Computed values

compound & symmetry & case & expt. & method & remark & calculated bandgap [eV] \\
\hline
BaBe3O4 & P-62c & - & - & DFT-HSE06 & - & 5.80 \\
Cs4Cr2S5 & Cm & - & - & DFT-HSE06 & - & 1.90 \\
W$_3$TaS$_8$ & P$\bar{6}$m2 & - & - & GFN1-xTB (tight binding) & - & 0.00 \\
LuFe$_2$O$_4$ & C2/m & +2% biaxial strain in the (001) plane & unstrained LuFe2O4 (R-3m): band gap 0.5 eV (optical spectroscopy) & DFT-r2SCAN & - & 0.38 \\
zinc-blende aluminum nitride & - & +2% biaxial strain in the (111) plane, other dimensions held & unstrained AlN (zinc blende, F-43m): band gap 5.34 eV (indirect) & DFT-HSE06 & - & 4.44 \\
In$_3$GaSe$_3$S & P3m1 & +1.5% biaxial strain in the (0001) plane & - & HSE06@PBE & - & 0.80 \\
trigonal ordered In$_{0.25}$Ga$_{0.25}$Al$_{0.5}$N & P3m1 & +2% biaxial strain in the (0001) plane & - & GW (G0W0 from PBE) & - & 2.16 \\
PtRuGeSi & P2$_1$ & - & - & DFT-PBEsol & - & 0.00 \\
ZrSnTe4 & P-4m2 & - & - & DFT-PBEsol & - & 0.00 \\
WMoTe4 & P-6m2 & - & - & DFT-PBE & - & 0.89 \\
TaVO$_5$ & I4mm & on the lattice of TaNbO5 & - & PW91 & doubtful: the gap is so narrow that the bands may be crossed or inverted & 0.06 \\
WMoN$_2$ & P3m1 & +3% biaxial strain in the (10-10) plane & - & DFT-r2SCAN & - & 0.00 \\
cuprous bromide & - & two-dimensional (2D) nanosheet & - & DFT-PBEsol & - & 1.61 \\
phosphorus & - & two-dimensional (2D) nanosheet, -1.6% biaxial strain in its plane & - & vdW-DF-C09 & - & 0.51 \\
zinc-blende cadmium telluride & - & +0.8% uniaxial strain along [001] & unstrained CdTe (sphalerite, F-43m): band gap 1.5 eV (at Γ) & DFT-HSE06 & - & 1.44 \\
BTO & Amm2 & - & BaTiO3 (P4mm): band gap 3.4 eV (bulk) & HSEsol & - & 3.77 \\
Ga2Al3As5 & I-4m2 & - & - & HSEsol & - & 1.73 \\
Ag$_3$In$_3$SnSb & Pmm2 & +1.2% uniaxial strain along [010] & - & vdW-DF-cx & - & 0.00 \\
InAl$_2$Sb$_3$ & P1 & +4.5% uniaxial strain along [001], other dimensions held & - & DFT-PBE & doubtful: it relaxed to a cell whose proportions differ from the given one's by over 8% & 0.12 \\
1T-hafnium diselenide & P$\bar{3}$m1 & +2.25% shear strain between [11-20] and [0001] & HfSe2 (P-3m1): band gap 1.13 eV (n-type) & optB88-vdW & - & 0.57 \\
HfTi$_3$Si$_4$ & Pmmm & - & - & DFT-r2SCAN & - & 0.00 \\
CuAgO & F$\bar{4}$3m & - & - & DFT (LDA) & - & 0.00 \\
TaTiN$_2$ & Cm & Imm2 order with 62% unlike pairs & - & DFT-PBE & - & 0.00 \\
ZrGeSi2O8 & C2 & -4.5% biaxial strain in the (100) plane & - & HSE06@PBE & - & 6.28 \\
AsCoO$_3$ & P4mm & at 5 GPa & - & DFT-r2SCAN & - & 0.00 \\
Ru$_2$Co$_2$CuAl$_3$ & P2/m & - & - & DFT-PBE & - & 0.00 \\
AgCu2In & F-43m & - & - & DFT-PBE & - & 0.00 \\
InGaPAs & R3m & - & - & DFT-HSE06 & - & 0.91 \\
FeSi-type RuSi & P213 & at 4.5 GPa & RuSi (P213) at ambient pressure: band gap 0.26 eV (electrical transport) & DFT-PBE & - & 0.23 \\
BiSb3Te6 & R3m & +1% uniaxial strain along [1-100] & unstrained BiSb3Te6 (alloy, R-3m): band gap 0.17 eV (FTIR absorption edge) & PBE+D3 & - & 0.00 \\
chalcopyrite zinc germanium arsenide & - & - & band gap 1.16 eV (thermal gap, extrapolated to 0 K, conductivity) & DFT (LDA) & - & 0.00 \\
CSi3O8 & R3m & - & - & DFT-HSE06 & - & 6.92 \\